Simulation summary

Task: estimate the PBEsol+U result for monoclinic ScNaS₂O₈ in C2/m, monoclinic (remark: doubtful).
Answer: average electron effective mass 2.44 m_0

Task: estimate the HISS result for W2VO6 in P42/mnm (remark: doubtful).
Answer: calculated band gap Eg 0.59 eV

Q: What does DFT-PBEsol give for ZrMnGaC in P-6m2?
A: The near-Fermi-level density of states (DOS, window half-width ≈ 0.2 eV) is 0.602 states/eV per atom, the spin polarization around the Fermi energy is -21.93 % and the maximum local spin moment is 1.378 Bohr magnetons.

Task: estimate the vdW-DF result for monoclinic Ca₂MnS₃ in C2/m, monoclinic.
Answer: net magnetization 0.00 μB per atom

Task: estimate the DFT-PBEsol result for Mn2CrGeS6 in R3.
Answer: a-axis lattice constant 5.876 Å, lattice parameter c 15.68 Å, density 4.536 g cm⁻³, mean NN distance 2.273 Å, distance from germanium to the closest atom in its first coordination shell 2.391 Å and distance from Ge to its farthest first-shell neighbor 2.469 Å

Experimentally, LaN (Fm-3m) has a bulk modulus of 135.5 GPa (powder, high-pressure XRD).
Q: What does DFT-PBEsol give for NaCl-type LaN?
A: The bulk modulus is 129 GPa.

Q: What does PBEsol+DMFT give for tetragonal Ni₈Si in I4/mmm, tetragonal?
A: The largest screened d-shell local moment in the paramagnetic phase is 0.198 Bohr magnetons, the highest instantaneous on-site magnetic moment of the d electrons is 1.027 Bohr magnetons and the effective mass enhancement is 1.846.

Q: What does SevenNet-l3i5 (machine-learned potential) give for NiCu6Ge in P-6m2?
A: The enthalpy of formation is 0.01 eV atom⁻¹.

Task: estimate the GW (G₀W₀@HSE06) result for monoclinic ordered Al₂Te₀.₅Se₂.₅ in C2, monoclinic.
Answer: calculated direct gap Eg,dir 2.197 eV and median optical transition energy 5.817 eV

Q: What does PET-OMat-S (machine-learned potential) give for trigonal Cs₃ErV₂O₈ in P3̄m1, trigonal (remark: without LO-TO splitting)?
A: The highest-frequency Γ mode without LO–TO splitting is 891 cm⁻¹.

Q: What does HSE12s give for Hf6InBi in Pm-3 (on the lattice of Ti6InBi)?
A: The calculated band gap Eg is 0.00 eV.

Task: estimate the DFT (r2SCAN) result for orthorhombic YZr₇ in Immm, orthorhombic.
Answer: density 6.154 g cm⁻³, mean NN distance 3.076 Å, a-axis lattice constant 3.228 Å, cell length b 10.01 Å, lattice parameter c 12.16 Å and average distance from the Y site to its 14 nearest neighbors 3.462 Å

Task: estimate the r2SCAN+D3(BJ) result for Hf4Se5S3 in Pm (Pm order with 33% unlike pairs).
Answer: calculated direct gap Eg,dir 0.873 eV

Q: What does DFT (r2SCAN) give for trigonal CsInMo₂O₈ in P3̄m1, trigonal (remark: doubtful)?
A: The average electron effective mass is 3.11 m_0.

Task: estimate the DFT-PBEsol result for orthorhombic Ta₇V in Pmmm, orthorhombic.
Answer: near-Fermi-level density of states (DOS, window half-width ≈ 0.2 eV) 1.396 states/eV per atom

Experimentally, unstrained GeO2 (P3121) has a volume of 13.54 Å³/atom (298 K, diffraction).
Q: What does rigid-ion Morse (force field) give for alpha-quartz GeO₂ in P3₁21, trigonal (+1.5% uniaxial strain parallel to [11̄00])?
A: The atomic volume is 17.0 Å^3/atom.